Simulation summary

LaYO3 [C2/m] | PBEsol | mean atomic volume 14.7 Å3/atom
Al4Sb3As [P-43m] | PET-OMAD-S (machine-learned potential) | mean atomic volume 27.5 Å3/atom
TiTaSi4 [F222] | PBE | mean atomic volume 14.5 Å3/atom
CuAu-ordered InGaSb2 [P-4m2] | PBEsol | mean atomic volume 31.4 Å3/atom
SiGe [Pmm2] | LDA | mean atomic volume 20.6 Å3/atom
alpha-cristobalite SiO2 [P41212] | MACE-MPA-0 (machine-learned potential) | mean atomic volume 15.5 Å3/atom [experiment: volume = 14.11 Å³/atom (10 K, diffraction)]
Cs4HfZrI12 [R-3m] | PBEsol | mean atomic volume 42.6 Å3/atom
LiMg7 [Im-3m] | PBE | mean atomic volume 22.3 Å3/atom
HfNbS4 [P2/m] | PBE+D3(BJ) | mean atomic volume 19.7 Å3/atom
Si5Ge3 [P-43m] | GFN1-xTB (tight binding) | mean atomic volume 22.8 Å3/atom
Hf3N4 [I-43d] | PBE | mean atomic volume 15.6 Å3/atom
Ta3Ge2Si4 [C222] | PBE | mean atomic volume 15.3 Å3/atom
PbSi2Ge3 [Cm] | PBEsol | mean atomic volume 24.1 Å3/atom
GeSi2O6 [C2] | PBEsol | mean atomic volume 13.1 Å3/atom
TaSi2C3 [P3m1] | PBEsol | mean atomic volume 11.6 Å3/atom
TaWMo2 [Fm-3m] | EAM (force field) | mean atomic volume 16.3 Å3/atom
rutile SnO2 [P42/mnm] | MACE-MPA-0 (machine-learned potential) | mean atomic volume 12.5 Å3/atom [experiment: volume = 11.92 Å³/atom (diffraction)]
WMo2 [P-3m1] | PBEsol | mean atomic volume 15.5 Å3/atom
Hf4AlGa [I422] | PBE | mean atomic volume 20.1 Å3/atom
SnGe2N4 [P21/m] | PET-OMAD-S (machine-learned potential) | mean atomic volume 13.7 Å3/atom
FeNiPt2 [P4/mmm] | PET-OMat-S (machine-learned potential) | mean atomic volume 13.2 Å3/atom
VSe2 [P-3m1] | rev-vdW-DF2 | mean atomic volume 19.5 Å3/atom
Ge4STeSe2 [Pm] | rVV10 | mean atomic volume 25.7 Å3/atom
Zr2Ti3MoN6 [Cm] | PBEsol | mean atomic volume 10.3 Å3/atom